First-principles data

## hexagonal In3PAs2 in P6_3mc
PET-MAD-S 1.6 (machine-learned potential) results
lowest optical phonon at the zone centre (negative if imaginary): 28.49 cm⁻¹
mean lattice thermal conductivity at 300 K: 23.48 W/(m K)
lattice thermal conductivity across the c axis at 300 K: 24.48 W/(m K)
lattice thermal conductivity along the c axis at 300 K: 21.47 W/(m K)
mean lattice thermal conductivity at 300 K with a single isotope of each element: 23.52 W/(m K)

## hexagonal Nb4ZnGaC2 in P-6m2
SevenNet-0 (machine-learned potential) results
bulk modulus: 146 GPa

## tetragonal Ti3NbN4 in I4/mmm
HISS results
density of states within about 0.2 eV of the Fermi level: 0.336 states/eV per atom

## orthorhombic LaCuPdAu in Pmmm
DFT-HSE06 results
theoretical band gap: 0.0 eV

## rhombohedral In4Al3P6As in R3m
PBEsol+D3(BJ) results
remark: doubtful: it includes the strain energy of another functional's geometry
formation energy: -0.3 eV per atom

## orthorhombic IrCu3 in Pmmm
DFT-HSE06 results
formation energy: 0.1 eV per atom

## tetragonal PrIrSi in P4/nmm
DFT-HSE06 results
magnetic moment: 0.7 μB per atom

## rhombohedral BaPt3 in R-3m
HSE12 results
volume: 25 Å³ per atom

## Ag3VS2Se2 in Cmm2
DFT-HSE06 results
remark: doubtful: it includes the strain energy of another functional's geometry
formation energy: -0.5 eV per atom

## orthorhombic NiCu3 in Pmmm
r²SCAN+rVV10 results
density of states within about 0.2 eV of the Fermi level: 0.499 states/eV per atom
mean Fermi velocity: 4.963 10⁵ m/s

## monoclinic InSb3Se3Te3 in Pm
rVV10 results
lowest optical phonon at the zone centre (negative if imaginary): 37.40 cm⁻¹

## CaAsH in P21/m
DFT-HSE06 results
theoretical band gap: 1.0 eV

## Mg2CdO3 in P-6m2
SCAN+rVV10 results
volume: 13 Å³ per atom

## MgCd3TeS2Se in Pm
optB88-vdW results
hole mass (harmonic mean over directions): 0.368 m_e

## rhombohedral Zr2CSb in R-3m
DFT-PBEsol results
theoretical band gap: 0.0 eV

## trigonal CsLiZnF6 in P312, [11-20], [1-100] shear strain component = +4.5%
MGGAC results
density of states within about 0.2 eV of the Fermi level: 1.120 states/eV per atom

## tetragonal CaPtN in P4/mmm
DFT-PBEsol results
remark: without LO-TO splitting
highest zone-center phonon: 856 cm⁻¹

## cubic PdAl2 in Fm-3m, [110], [001] shear strain component = +6.75%
TM results
density of states within about 0.2 eV of the Fermi level: 0.386 states/eV per atom
mean Fermi velocity: 10.29 10⁵ m/s
energy relative to the unstrained cell: 8.040 meV/atom
shear stress: 2.384 GPa

## zincblende MgSe in F-43m, under biaxial strain of +0.75% in the (111) plane
M11-L results
theoretical band gap: 3.4 eV
lab value: unstrained MgSe (zinc blende, F-43m): band gap 4.05 eV (300 K)

## SmBi2O4Cl in P4/mmm
DFT-PBEsol results
lattice constant a: 3.872 Å
lattice constant c: 8.910 Å
density: 8.302 g/cm³
mean distance to the nearest neighbour: 2.391 Å
lab value: a = 3.887, c = 8.95 Å

## HfV2N in P4/nmm
WC results
density of states within about 0.2 eV of the Fermi level: 0.870 states/eV per atom

## Hf3TiN4 in Pmmm
DFT-r2SCAN results
electron-phonon coupling constant λ: 0.968
electrons' mean free path at 300 K: 3.354 nm

## monoclinic LuNbO4 in P2/c
DFT-PBEsol results
static dielectric constant: 18
lab value: LuNbO4 (C2/c): static permittivity 17.4 (ceramic, microwave frequency (GHz))

## BaS2 in Immm
DFT-r2SCAN results
volume: 31 Å³ per atom
lab value: BaS2 (C2/c): volume 29.04 Å³/atom (diffraction)